When an As substitutional on Si (As$_{Si}$) (site 2 of 2) in Ca$_2$AgSi$_3$ in Fmmm (1 in 12) is calculated with r2SCAN, the a-axis lattice constant is 8.316 angstrom, the b lattice parameter is 8.669 angstrom, the c is 14.35 angstrom, the average bond length at the dopant site (3 nearest neighbors) is 2.457 angstrom and the relative change in volume per atom is 0.375 %. When V$_7$Co in I4/mmm is calculated with r2SCAN, the a-axis lattice constant is 4.149 angstrom, the c is 11.80 angstrom, the ρ is 6.795 g/cc, the average nearest-neighbor distance ⟨d$_{NN}$⟩ is 2.531 angstrom and the smallest interatomic separation is 2.530 angstrom. When SrRh$_2$Zn in R-3m is calculated with r2SCAN, the a-axis lattice constant is 4.404 angstrom, the c is 15.84 angstrom, the ρ is 6.719 g/cc, the average nearest-neighbor distance ⟨d$_{NN}$⟩ is 2.626 angstrom and the smallest interatomic separation is 2.551 angstrom. We ran r2SCAN on a Pb substitutional on Ti (Pb$_{Ti}$) in AlB2-type titanium diboride (1 in 8) and found that its a-axis lattice constant is 3.035 angstrom, its c is 3.415 angstrom, its average bond length at the dopant site (12 nearest neighbors) is 2.561 angstrom and its relative change in volume per atom is 6.714 %. We ran r2SCAN on a Ni substitutional on Mn (Ni$_{Mn}$) in Rb$_2$MnF$_5$ in P4/mmm (1 in 4) (remark: doubtful) and found that its a-axis lattice constant is 6.110 angstrom and its relative change in volume per atom is -0.079 %. We ran r2SCAN on O substituting for P (site 2 of 4) in In4GaP4Sb in Cm (1 in 12) and found that its a-axis lattice constant is 7.218 angstrom, its b lattice parameter is 4.167 angstrom, its c is 17.30 angstrom, its average bond length at the dopant site (4 nearest neighbors) is 2.250 angstrom and its relative change in volume per atom is -2.340 %. We ran HSE06 on a sheet of W$_3$Mo$_2$S$_{10}$ and found that its a-axis lattice constant is 3.156 angstrom, its b lattice parameter is 27.33 angstrom and its vertical distance between the top and bottom atoms is 3.112 angstrom. When Hg substituting for In (14-fold site) in LaY2In3 in P4/mmm (1 in 12) is calculated with r2SCAN, the a-axis lattice constant is 3.790 angstrom, the c is 11.62 angstrom, the average bond length at the dopant site (14 nearest neighbors) is 3.451 angstrom and the relative change in volume per atom is -0.262 %. When a Ni substitutional on Zn (Ni$_{Zn}$) (next to 4 Ge and 8 Pt) in MgPt$_4$Zn$_2$Ge in P4/mmm (12.5% Ni) is calculated with r2SCAN, the a-axis lattice constant is 4.017 angstrom, the c is 7.256 angstrom, the average bond length at the dopant site (12 nearest neighbors) is 2.689 angstrom and the relative change in volume per atom is -0.699 %. When Zn5SeTe4 in I-4m2 is calculated with r2SCAN, the a-axis lattice constant is 4.267 angstrom and the c is 30.04 angstrom. We ran HSE06 on BaSrAl4O8 in P-31m and found that its a-axis lattice constant is 5.266 angstrom and its c is 7.924 angstrom. We ran r2SCAN on Ba₄AsBr₅ in Immm and found that its a-axis lattice constant is 4.924 angstrom, its b lattice parameter is 8.878 angstrom, its c is 18.60 angstrom, its ρ is 4.182 g/cc, its average nearest-neighbor distance ⟨d$_{NN}$⟩ is 3.260 angstrom and its smallest interatomic separation is 3.228 angstrom. We ran r2SCAN on a Zr substitutional on Ti (Zr$_{Ti}$) (site 1 of 2) in titanium trialuminide in I4/mmm (12.5% Zr) and found that its a-axis lattice constant is 3.866 angstrom, its c is 33.81 angstrom, its average bond length at the dopant site (12 nearest neighbors) is 2.841 angstrom and its relative change in volume per atom is 1.459 %. When a Sn substitutional on Al (Sn$_{Al}$) (next to 4 As) in Al$_3$As$_2$Sb in Pmn2$_1$ (1 in 12) is calculated with r2SCAN, the a-axis lattice constant is 4.191 angstrom, the b lattice parameter is 12.51 angstrom, the c is 5.848 angstrom, the average bond length at the dopant site (4 nearest neighbors) is 2.706 angstrom and the relative change in volume per atom is 2.523 %. We ran HSE06 on Y substituting for Ca in LiCaCl3 in R3c (1 in 6) and found that its a-axis lattice constant is 6.721 angstrom, its c is 18.17 angstrom, its average bond length at the dopant site (6 nearest neighbors) is 2.754 angstrom and its relative change in volume per atom is 0.002 %. When Ta$_2$NbW$_4$ in Cm is calculated with r2SCAN, the a-axis lattice constant is 4.566 angstrom, the b lattice parameter is 3.203 angstrom and the c is 16.12 angstrom. When MoIn$_2$SbO$_8$ in Cmmm is calculated with r2SCAN (remark: not the ground state), the a-axis lattice constant is 6.654 angstrom, the b lattice parameter is 6.855 angstrom and the c is 6.402 angstrom. We ran PBEsol on Al$_2$BP$_2$As in I-4m2 and found that its a-axis lattice constant is 3.639 angstrom and its c is 16.28 angstrom. Experiment gives MgLa4Co (F-43m) a = 14.284 Å (X-ray diffraction). We ran r2SCAN on MgLa$_4$Co in F-43m and found that its a-axis lattice constant is 14.18 angstrom. We ran r2SCAN on a F substitutional on O (F$_{O}$) (6-fold site) in tetragonal STO (1 in 24) and found that its a-axis lattice constant is 5.520 angstrom, its c is 7.875 angstrom, its average bond length at the dopant site (2 nearest neighbors) is 2.114 angstrom and its relative change in volume per atom is 0.676 %. We ran r2SCAN on a Ga substitutional on Zn (Ga$_{Zn}$) in zinc aluminum telluride in P-42m (1 in 4) and found that its a-axis lattice constant is 5.954 angstrom, its c is 6.165 angstrom, its average bond length at the dopant site (4 nearest neighbors) is 2.798 angstrom and its relative change in volume per atom is 1.361 %. When a Ge substitutional on C (Ge$_{C}$) (site 3 of 3) in KHgC$_3$N$_3$S$_3$ in P2$_1$/m (1 in 12) is calculated with r2SCAN, the a-axis lattice constant is 11.33 angstrom, the b lattice parameter is 4.054 angstrom, the c is 11.78 angstrom, the average distance from the dopant site to its nearest neighbor is 1.657 angstrom and the relative change in volume per atom is 2.307 %. We ran r2SCAN on a Bi substitutional on Ge (Bi$_{Ge}$) (site 2 of 4) in SnSi$_7$Ge$_8$ in C2 (1 in 24) and found that its a-axis lattice constant is 7.976 angstrom, its b lattice parameter is 11.30 angstrom, its c is 7.967 angstrom, its average bond length at the dopant site (4 nearest neighbors) is 2.695 angstrom and its relative change in volume per atom is 1.498 %. We ran r²SCAN+D3(BJ) on a Bi substitutional on Se (Bi$_{Se}$) (site 1 of 2) in ε-indium monoselenide (1 in 16) and found that its a-axis lattice constant is 4.051 angstrom, its c is 16.86 angstrom, its average bond length at the dopant site (3 nearest neighbors) is 2.862 angstrom and its relative change in volume per atom is 1.227 %.